{"formula": "monoclinic CuF2", "xc": "r2SCAN+rVV10", "spin moment per Cu atom [Bohr magnetons]": 0.74, "measured": "ordered moment 0.75 μB (for Cu, at 1.9 K, by neutron diffraction, on a powder)"}
{"formula": "MnBr2", "sg": "P-3m1", "xc": "LAK", "remark": "in its own antiferromagnetic order", "net magnetization [μ_B/atom]": 0.00}
{"formula": "CrSb2", "sg": "Pnnm", "xc": "r2SCAN+D3", "remark": "D3 may have made this false; in its own antiferromagnetic order", "net magnetization [μ_B/atom]": 0.00, "measured": "CrSb2 (I4/mcm): saturation moment per atom 0.4 μB (saturation moment)"}
{"formula": "Heusler GaFeCo2", "xc": "r2SCANh", "E_f [eV atom⁻¹]": -0.24, "measured": "formation enthalpy -103 kJ/mol (give or take 0.027, at 298 K, by direct synthesis calorimetry)"}
{"formula": "perovskite FeYO3", "xc": "PBE+D3", "E_f [eV atom⁻¹]": -2.49}
{"formula": "portlandite (CaO2H2)", "xc": "B3LYP", "remark": "the highest of several in any direction", "long-wavelength LO phonon frequency ωLO [cm-1]": 3840}
{"formula": "face-centered cubic Ir", "xc": "OFR2", "atomic volume [Å^3/atom]": 14.1, "measured": "volume 14.15 Å³/atom (diffraction)"}
{"formula": "AlB2-type YSi2", "xc": "DFT-HSE06", "atomic volume [Å^3/atom]": 19.0, "measured": "volume 17.71 Å³/atom (diffraction)"}
{"formula": "RhCeAs", "sg": "Pnma", "xc": "B3LYP", "net magnetization [μ_B/atom]": 0.02}
{"formula": "alpha-FeP4", "sg": "P21/c", "case": "on the r2SCAN structure", "xc": "G0W0@r2SCAN", "calculated smallest direct band-gap energy Eg,dir [eV]": 1.32, "measured": "band gap 0.32 eV (monoclinic, 300 K, thermal gap, twice the resistivity activation energy, resistivity vs temperature)"}
{"formula": "Al3Pd2Sm", "sg": "P6/mmm", "xc": "vdW-DF2", "vL [km s⁻¹]": 4.96, "transverse sound velocity [km s⁻¹]": 2.70, "Debye temperature [K]": 335}
{"formula": "wurtzite CdS", "sg": "P63mc", "xc": "BLYP", "remark": "the highest of several in any direction", "long-wavelength LO phonon frequency ωLO [cm-1]": 266, "measured": "zone-centre LO phonon 307 cm⁻¹ (wurtzite, E1, Raman spectroscopy)"}
{"formula": "1T-SnS2", "xc": "OFR2", "atomic volume [Å^3/atom]": 23.5}
{"formula": "γ-CuI", "sg": "F-43m", "xc": "DFT-r2SCAN", "remark": "of the electrons alone, at long wavelengths", "refractive index": 2.39, "birefringence Δn": 0.000, "measured": "refractive index 2.313 (at 671 nm)"}
{"formula": "Cu3PS4", "sg": "Pmn21", "xc": "BEEF-vdW", "a [Å]": 7.349, "b lattice parameter [Å]": 6.400, "lattice parameter c [Å]": 6.140, "measured": "a = 7.282, b = 6.339, c = 6.075 Å (diffraction, on the paper's own axes)"}
{"formula": "IrSe2", "sg": "Pnma", "xc": "DFT-PBEsol", "E_f [eV atom⁻¹]": -0.36}